Computed values

r2SCAN+U run on HgNiO2 (R-3m) finished: bulk modulus = 128 GPa
DFT-r2SCAN run on tetragonal BFe2Ir4Sc2 (P4/mmm) finished: ΔH_f = -0.53 eV/atom
the RPA on formation and cohesion (on PBEsol's orbitals) run on chalcopyrite BCuS2 finished: formation energy E_f at the RPA level = -0.48 eV/atom, cohesive energy in the random-phase approximation = 4.01 eV/atom
DFT-HSE06 run on hexagonal I2Pb (P6_3/mmc) finished: calculated smallest valence-to-conduction band separation at the same k-point = 3.02 eV; vs measured: I2Pb (hexagonal, P-3m1): band gap 2.3 eV (300 K, direct)
r2SCAN+U run on triclinic CoO3V (P-1) finished: density = 5.21 g/cm³, signed distance to the hull of all other phases (positive above) = 15 meV atom⁻¹
DFT-r2SCAN run on LiAg3SeS (P-6m2) finished: V/N = 22.1 Å³/atom
G₀W₀@HSE06 run on anti-K2NiF4-type Ba4Bi2O finished: minimum direct G0W0 band gap (HSE06 starting point) = 1.52 eV, E_g^dir − E_g (HSE06+G0W0) = 0.00 eV
DFT-r2SCAN run on orthorhombic ordered W0.5Mo0.5Te2 (Pmn2_1) finished: density = 7.90 g/cm³, signed distance to the hull of all other phases (positive above) = 5 meV atom⁻¹, total DOS at the Fermi energy = 0.129 per eV per atom
DFT-HSE06 run on rhombohedral ordered Sr0.8Ca0.2O (R-3m) finished: V/N = 16.4 Å³/atom
rev-vdW-DF2 run on NH4Cl3 (R3m) finished: magnetic moment = 0.00 Bohr magnetons per atom
r2SCAN+rVV10 run on orthorhombic Ba2CoSb2 (Ibam) finished: density = 5.55 g/cm³, signed distance to the hull of all other phases (positive above) = 157 meV atom⁻¹, cohesive energy per atom = 3.83 eV/atom, total DOS at the Fermi energy = 0.41 per eV per atom
DFT-PBE run on KOCN (Ima2) finished: ΔH_f = -0.98 eV/atom
DFT-HSE06 run on rhombohedral Al2B2O7Sr (R32) finished: V/N = 14.0 Å³/atom; vs measured: volume 13.84 Å³/atom (diffraction)
DFT-HSE06 run on orthorhombic CaO6PtSn2 (Cmmm) finished: calculated smallest valence-to-conduction band separation at the same k-point = 2.16 eV, density = 7.49 g/cm³
DFT-r2SCAN run on rhombohedral C3Ta3W (R-3m) finished: density = 15.06 g/cm³, signed distance to the hull of all other phases (positive above) = 52 meV atom⁻¹, cohesive energy per atom = 8.35 eV/atom, total DOS at the Fermi energy = 0.27 per eV per atom
r2SCAN linear response, Monte Carlo run on orthorhombic AsKMn4S3 (Amm2), transition: Néel finished: T_N (linear response) = 540 K
r2SCAN+rVV10 run on tetragonal BaCoS2 (P4/nmm) finished: density = 4.89 g/cm³, cohesive energy per atom = 4.76 eV/atom
r2SCAN+rVV10 run on orthorhombic Mg7Sb2Si2 (Cmm2) finished: V/N = 24.5 Å³/atom
r2SCAN+U+rVV10 run on trigonal CrF3In (P3_121) finished: density = 4.95 g/cm³
DFT-HSE06 run on rhombohedral AsI3 finished: calculated E_g = 2.87 eV; vs measured: band gap 2.08 eV (293 K, indirect, optical absorption)
DFT-r2SCAN run on orthorhombic Ag2BaPbS4 (I222) finished: ΔH_f = -0.79 eV/atom
DFT-r2SCAN run on tetragonal PbRb2Sr2Te (P4mm) finished: V/N = 48.5 Å³/atom
DFT-r2SCAN run on hexagonal AlGaGd (P6_3/mmc) finished: density = 6.44 g/cm³, signed distance to the hull of all other phases (positive above) = 31 meV atom⁻¹, cohesive energy per atom = 4.11 eV/atom, total DOS at the Fermi energy = 0.41 per eV per atom
r2SCAN+rVV10 run on tetragonal CdPbSe4Tl2 (I-42m) finished: ΔH_f = -0.45 eV/atom